DFT results

- CoGeNi (space group P-62m): HSE calculated band gap 0.0 eV
- Pb4S2SeTe, two-dimensional crystal: GGA-PBEsol calculated band gap 1.1 eV
- MgLaIrGe2 (space group I-4m2), (100) surface, 12.5 Å film: HSE calculated band gap 0.0 eV
- HfMg3Ni4 (110) surface (space group P4/mmm), film 6.5 angstroms in thickness: HSE calculated band gap 0.0 eV
- Rb2VCl4Br2 (space group I4/mmm), (101) surface, 11.5 Å film: HSE calculated band gap 2.1 eV
- zinc metatitanate (010) surface (space group Cmc21), film 13.7 angstroms in thickness: HISS calculated band gap 4.8 eV [lab value: bulk ZnTiO3 (R-3): band gap 3.1 eV]
- CaVB4 (space group P6/mmm), (11-20) surface, 6.1 Å film: HSE calculated band gap 0.0 eV
- fergusonite lutetium niobate: sX-LDA calculated band gap 5.1 eV
- Na2ThF6 (space group P321), (10-10) surface, 15.6 Å film: HSE calculated band gap 8.5 eV
- Hf3S4Se6Ti2 (space group Cm), two-dimensional crystal, 2 layers thick: HSE06+D3(BJ) calculated band gap 0.8 eV
- AuCd-type NbPt (100) surface, film 4.6 angstroms in thickness: GAM calculated band gap 0.0 eV [lab value: bulk NbPt (phase not stated): band gap 0 eV (a metal, no gap)]
- AsBiHg (11-20) surface (space group P3m1), film 6.1 angstroms in thickness: HSE calculated band gap 0.8 eV
- In3Se2 (space group R-3m): TM calculated band gap 0.0 eV
- Ba2Ge3Mg6 (space group P-62m): HSE calculated band gap 0.0 eV
- ordered Mo2.5W0.5Si (space group P-4m2): GGA-PBEsol calculated band gap 0.0 eV
- ordered HgS0.75Te0.25 (space group Pmn21): r²SCAN calculated band gap 0.0 eV
- Ca2InO8Sc3 (space group Cm): PBE0-1/3 calculated band gap 6.4 eV
- ClKORb2 (100) surface (space group Cmcm), film 8.2 angstroms in thickness: HSE03 calculated band gap 1.0 eV
- CdInSbSe (space group R3m), (11-20) surface, 13.4 Å film: HSEsol calculated band gap 1.3 eV
- CuMoNi (11-20) surface (space group P-6m2), film 10.2 angstroms in thickness: HSE calculated band gap 0.0 eV
- Ir4Ni5 (110) surface (space group I4/mmm), film 11.0 angstroms in thickness: HSE03 calculated band gap 0.0 eV
- Ag5Al (10-10) surface (space group P-62m), film 17.1 angstroms in thickness: HSE calculated band gap 0.0 eV
- anti-K2NiF4-type Br2K4O: HSE calculated band gap 2.2 eV
- CaMnOS (100) surface (space group Cmc21), film 5.6 angstroms in thickness: HISS (remark: not the ground state) calculated band gap 2.8 eV
- mercury sulfide (100) surface (space group Pmn21), film 3.8 angstroms in thickness: HSEsol calculated band gap 1.9 eV [lab value: bulk HgS (P3221): band gap 2.27 eV (roughly, an optical gap, at an unstated temperature)]
- Al5Rh4Ru (110) surface (space group P4/mmm), film 6.3 angstroms in thickness: HSE calculated band gap 0.0 eV
- BeMgSe2 (110) surface (space group I-42d), film 4.0 angstroms in thickness: HSE calculated band gap 4.4 eV
- Ca2Cu2Si (space group C2/c): HSE calculated band gap 0.0 eV
- Zn4Si3GeO12 (space group Cm): PBEsol0 calculated band gap 5.9 eV
- AuSbS2 (space group P-1): r2SCAN+SOC calculated band gap 1.2 eV
- ZnBi2F8 (space group C2/m), (010) surface, 7.3 Å film: r²SCAN calculated band gap 4.8 eV
- Ag2AuIn2Pd2 (100) surface (space group C2/m), film 9.1 angstroms in thickness: r²SCAN calculated band gap 0.0 eV